Simulation summary

We ran PBEsol on Mo₃Sb₂V₃ in R32, No. 155 and found that its enthalpy of formation is -0.17 eV atom⁻¹.
We ran LDA on Ag₂GeS₄Sr in I222, No. 23 and found that its enthalpy of formation is -0.93 eV atom⁻¹.
When C₂Ti₂V in R-3m, No. 166 is calculated with PBEsol, the enthalpy of formation is -0.70 eV atom⁻¹.
When bismuth sulfoiodide (BiSI) in C2/m, No. 12 is calculated with rVV10, the enthalpy of formation is -0.65 eV atom⁻¹. Experiment gives BiSI (Pnma) a formation enthalpy of -121.2 kJ/mol, or -0.4187 eV/atom (powder, 298 K, EMF with an ionic-liquid electrolyte).
When Sr2Ni3 in Immm is calculated with r²SCAN, the enthalpy of formation is 0.06 eV atom⁻¹.
When B₆Hf₂Ti in P6/mmm, No. 191 is calculated with PBEsol, the enthalpy of formation is -1.08 eV atom⁻¹.
We ran r2SCAN+SOC on AuRbS₂Zn in Cmme, No. 67 and found that its enthalpy of formation is -0.92 eV atom⁻¹.
When LuTaSe4 in P2/c is calculated with r²SCAN, the enthalpy of formation is -1.23 eV atom⁻¹.
When InGa2AlAs4 in Pmm2 is calculated with PBEsol, the enthalpy of formation is -0.30 eV atom⁻¹.
We ran HSE06 on Sn2Ge2RuP4 in P1 and found that its enthalpy of formation is -0.23 eV atom⁻¹.
We ran HSE06 on AgCsK₂O₂ in I4/mmm, No. 139 and found that its enthalpy of formation is -0.91 eV atom⁻¹.
When BaF₆Sn₂ in Immm, No. 71 is calculated with PET-MAD-S 1.6 (machine-learned potential), the enthalpy of formation is -2.95 eV atom⁻¹.